crystal	symmetry	case	method	remark	result	expt.
Zr2SnSe6	C2/m	-	r²SCAN+rVV10	-	enthalpy of formation -1.2 eV per atom	-
Hf3Mn2Co2	No. 12	-	r2SCAN	doubtful: it includes the strain energy of another functional's geometry	enthalpy of formation 0.0 eV per atom	-
Li2BeSiTe4	No. 42	-	HSE06	doubtful: it includes the strain energy of another functional's geometry	energy difference ΔE with respect to the I-4 ordered configuration 48.47 meV atom⁻¹	-
Ba5Ga5Sn	No. 187	-1.2% biaxial strain in the (0001) plane	r2SCAN	-	ε_zz (z normal to the (0001) plane) 0.732 %	-
Co2Ag2CuRu	No. 12	-	optPBE-vdW	doubtful: it includes the strain energy of another functional's geometry	enthalpy of formation 0.4 eV per atom	-
Nb4Li3	No. 191	-	r2SCAN	-	near-Fermi-level density of states (DOS, window half-width ≈ 0.2 eV) 1.001 states/eV per atom	-
POF	No. 4	+3.6% uniaxial strain along [001], other dimensions held	HSE06+D3	-	mean nearest-neighbor separation 1.593 Å; minimum first-shell distance around O 1.606 Å; maximum distance from O to its first-shell neighbors 1.643 Å	-
Mn2FePdNi2	No. 156	-	SOGGA	-	enthalpy of formation 0.1 eV per atom	-
Zn2SiO4-V	-	-2.4% biaxial strain in the (100) plane	PBEsol	-	conduction-band effective mass 0.31 m0	-
ZrSnTe4	Imm2	-	LDA	doubtful: it includes the strain energy of another functional's geometry	enthalpy of formation -0.5 eV per atom	-
CaPt2GaSn	P4/nmm	-	WC	-	enthalpy of formation -0.8 eV per atom	-
VTe	No. 63	-	PBEsol	-	average volume per atom 21 Å^3/atom	VTe (P63/mmc): volume 20.61 Å³/atom (diffraction)